Formula & Symmetry & System & Functional & Remark & Result & expt. \\
\hline
A7 Sb & - & +1% isotropic strain within the (11$\bar{2}$0) plane & r2SCAN meta-GGA & without LO-TO splitting & maximum zone-center phonon frequency (no LO-TO splitting) 159 cm-1 & unstrained Sb (rhombohedral beta-phase (grey arsenic type), R-3m): highest zone-centre phonon 149.2 cm⁻¹ (Raman spectroscopy) \\
NbSi$_{2}$C$_{3}$ & P6$_{3}$mc, No. 186 & - & HSE06 hybrid DFT & - & calculated band-gap energy 0.00 eV & - \\
ZnCu$_{2}$SiSe$_{2}$Te$_{2}$ & Fmm2, No. 42 & - & r2SCAN meta-GGA & - & cell volume per atom 23.8 Å3/atom & - \\
Zr2VAlN2 & Imm2 & on the lattice of Ti2VAlN2 & r2SCAN meta-GGA & - & Drude ħω_p (rms average over x, y and z) 3.332 eV; orientationally averaged ρλ figure of merit 13.49 10⁻¹⁶ Ω m² & - \\
Cu$_{2}$ZnBr$_{4}$ (copper zinc bromide) & P$\bar{4}$2m, No. 111 & - & DFT (PBEsol) & without LO-TO splitting & maximum zone-center phonon frequency (no LO-TO splitting) 207 cm-1 & - \\
Sc$_{2}$S$_{2}$Te & Immm, No. 71 & - & HSE06 hybrid DFT & - & calculated band-gap energy 1.62 eV & - \\
MoNb2N3 & Cm & - & AM05 & - & density of states within about 0.2 eV of the Fermi energy 0.351 states/eV per atom & - \\
intermetallic Mg$_{2}$RuGa & P6$_{3}$/mmc, No. 194 & - & PBEsol+DMFT & - & long-time d-shell moment in the paramagnet (maximum over sites) 0.091 μ_B; maximum instantaneous local moment of a d shell 1.337 μ_B; m*/m$_{band}$ 1.099 & - \\
Ni$_{4}$ZnSb (nickel zinc antimonide) & C2/m, No. 12 & - & r2SCAN meta-GGA & - & density of states within about 0.2 eV of the Fermi energy 0.629 states/eV per atom & - \\
Na3TaS4 & P-43m & - & CAM-B3LYP & - & calculated minimum direct band gap 7.225 eV & - \\
intermetallic CaIrGaMg & R3m, No. 160 & - & DFT (PBEsol) & - & cell volume per atom 21.8 Å3/atom & - \\
TiHfBS & R3m, No. 160 & - & DFT (PBEsol) & - & density of states within about 0.2 eV of the Fermi energy 0.467 states/eV per atom; average Fermi velocity 3.752 10⁵ m/s; Voigt–Reuss–Hill shear modulus 114.4 GPa; aggregate Young's modulus Y (VRH) 276.6 GPa; C11 286.3 GPa; C12 88.67 GPa & - \\
WHfS$_{2}$Te$_{2}$ & P3m1, No. 156 & - & r²SCAN+rVV10 & without LO-TO splitting & maximum zone-center phonon frequency (no LO-TO splitting) 324 cm-1 & - \\
Al$_{2}$Ga$_{2}$As$_{3}$Sb & Fmm2, No. 42 & - & GFN1-xTB (tight binding) & - & cell volume per atom 23.9 Å3/atom & - \\
intermetallic Ir$_{5}$Ru$_{3}$ & P4/mmm, No. 123 & - & SevenNet-l3i5 (machine-learned potential) & - & C44 174.7 GPa; VRH Poisson's ratio 0.337; longitudinal sound velocity v$_{l}$ (polycrystalline) 5.260 km/s; shear sound speed (polycrystalline) 2.607 km/s; θ$_{D}$ from the mean sound velocity 359.0 K & - \\
intermetallic TaVWRu & P4mm, No. 99 & under uniaxial strain of -3% in the [110] direction & r2SCAN meta-GGA & - & lowest optical phonon frequency at Γ (imaginary shown as negative) 112.6 cm-1 & - \\
CdZn$_{3}$Mg$_{2}$Se$_{4}$Te$_{2}$ & Cm, No. 8 & - & HSE06 hybrid DFT & - & cell volume per atom 27.3 Å3/atom & - \\
PTeSe & C2/m, No. 12 & - & DFT (PBEsol) & - & cell volume per atom 23.2 Å3/atom & - \\
intermetallic Sc$_{2}$PdAl$_{6}$ & P$\bar{3}$m1, No. 164 & - & PET-MAD-S 1.6 (machine-learned potential) & - & C44 33.85 GPa; VRH Poisson's ratio 0.285; longitudinal sound velocity v$_{l}$ (polycrystalline) 6.181 km/s; shear sound speed (polycrystalline) 3.391 km/s; θ$_{D}$ from the mean sound velocity 433.9 K & - \\
NiTiAl2 & P3m1 & - & optB88-vdW & - & enthalpy of formation -0.20 eV per atom & - \\
intermetallic Hf$_{3}$WAl$_{2}$ & P$\bar{3}$m1, No. 164 & - & PBEsol+SOC & - & calculated band-gap energy 0.00 eV & - \\
post-perovskite PtCaO$_{3}$ & - & - & DFT (PBEsol) & - & cell volume per atom 11.3 Å3/atom & volume 11.40 Å³/atom (diffraction) \\
intermetallic Cd$_{2}$InBi & P4/mmm, No. 123 & - & HSE06 hybrid DFT & - & cell volume per atom 26.3 Å3/atom & - \\
KRb2ScCl6 & R-3 & - & HSE06 hybrid DFT & - & cell volume per atom 32.1 Å3/atom & - \\